Calculations on an Au_Mg center (site 3 of 3) in Mg5ZnO6 in C2/m, monoclinic (10% Au) with PBE yield a total spin magnetic moment of the cell of 1 μ_B and a largest atomic spin magnetic moment of 0.437 μ_B.

With PBEsol, we obtain for Pb4Hf2ZrSnO12 in Amm2, orthorhombic an average bond length from Sn to its 6 closest atoms of 2.065 Å.

With PBE+D3(BJ), we obtain for ZrTaS4 in P2/m, monoclinic a formation energy of -1.38 eV atom⁻¹.

Calculations on Sr4Hf2ZrTiO12 in P4/m with PBEsol (remark: doubtful: the cell and its end members may not have kept one structure) yield a formation energy referenced to the P4/mbm phases of Sr2HfZrO6 and Sr2HfTiO6 of 5.193 meV/atom.

With r²SCAN, we obtain for a two-dimensional (2D) nanosheet of InAlGaSe2S an alloy formation energy referenced to the corresponding InGa2Se2S and InAl2Se2S sheets of -13.00 meV/atom.

With PW91, we obtain for RuCo2IrSi8 in Cmmm, orthorhombic (remark: doubtful: it includes the strain energy of another functional's geometry) a formation energy of -0.37 eV atom⁻¹.

Calculations on the (010) surface of Ti3WCN in Imm2 (4.3 Å film) with PBE yield a surface energy γ of 1.87 J/m2.

Calculations on the (110) face of AgO4I in I-42m, tetragonal (3.7 Å film) with SevenNet-l3i5 (machine-learned potential) yield a surface energy γ of 0.09 J/m2.

Calculations on Cu2GaAlO4 in Pnnm, orthorhombic with PBE (remark: doubtful: it includes the strain energy of another functional's geometry) yield a formation energy of -1.64 eV atom⁻¹.

With PBEsol, we obtain for the (11-20) face of ferroelectric LiTaO3 (10.3 Å film) an IP of 6.79 eV.

With HSEsol, we obtain for the (10-10) face of 2H-SiC in P6_3mc, hexagonal (5.4 Å film, hydrogen-capped) an IP of 5.73 eV.

Calculations on Mg2Cd4Te5S in Cm, monoclinic with PBEsol (remark: doubtful: it relaxed to a cell whose proportions differ from the given one's by over 8%) yield an orientationally averaged effective hole mass (harmonic average) of 0.257 m0 and a formation energy referenced to the Imm2 phases of MgCd2S3 and MgCd2Te3 of 4.023 meV/atom.

Calculations on a neutral Al vacancy in YAl2 in Fd-3m (24-atom cell, Al-rich) with SCAN (remark: doubtful: it includes the strain energy of another functional's geometry) yield a formation energy of 2.26 eV.

Calculations on HfTiCo2Sb2 in R3m, rhombohedral with MACE-MPA-0 (machine-learned potential) yield a formation energy of -0.64 eV atom⁻¹.

With PET-MAD-S 1.6 (machine-learned potential), we obtain for BAlN2 in Pmn2_1, orthorhombic a formation energy of -1.20 eV atom⁻¹.

With LDA, we obtain for oP10-FeB4 an electronic DOS in a window of about ±0.2 eV centered on the Fermi energy of 0.376 states/eV per atom.

Calculations on the (001) face of Ni2Cu2Al3 in C2/m, monoclinic (17.6 Å film) with PBE yield a workfunction of 4.43 eV.

With WC, we obtain for the (001) face of PtSn4 in Ccce, orthorhombic (6.5 Å film) a computed band gap E_g of 0.00 eV. As measured, bulk PtSn4 (orthorhombic PtSn4 type, Ccce) has a band gap of 0 eV (metallic, no gap).

Calculations on a neutral V_Y center in YAlO3 in R32, rhombohedral (40-atom cell) with PBE yield a total spin magnetic moment of the cell of 3 μ_B and a largest atomic spin magnetic moment of 0.376 μ_B.

Calculations on a neutral Ta interstitial in Hf2ZrTaO8 in Amm2 (24-atom cell, from the pure elements) with PBEsol yield a formation energy of 4.30 eV.

With SevenNet-l3i5+D3(BJ) (machine-learned potential), we obtain for MgSn3O4 in Pmm2, orthorhombic a lowest optical phonon frequency at Γ (imaginary shown as negative) of 77.69 cm⁻¹.

With PW91, we obtain for the (001) face of IrCoSi2 in P2_1, monoclinic (4.6 Å film) (remark: doubtful: the k-mesh, or the interpolation on it, may be too coarse) a workfunction of 4.76 eV.

Calculations on an As_Ge center (4-fold site) in Ge2Si7C3 in Cm, monoclinic (1 in 6) with r²SCAN yield an a-axis length of 12.93 Å, a lattice constant b of 3.502 Å, a unit-cell edge length c of 8.529 Å, a ⟨d_NN⟩ (dopant site, 4-fold coordination) of 2.368 Å and a ΔV/V (per-atom volumes) of 0.201 %.

With PBE+D3, we obtain for a Bi_Sn center (next to 4 Ge) in Sn2GeSi in P3m1, trigonal (1 in 16) an electronic DOS in a window of about ±0.4 eV centered on the Fermi energy of 0.188 states/eV per atom.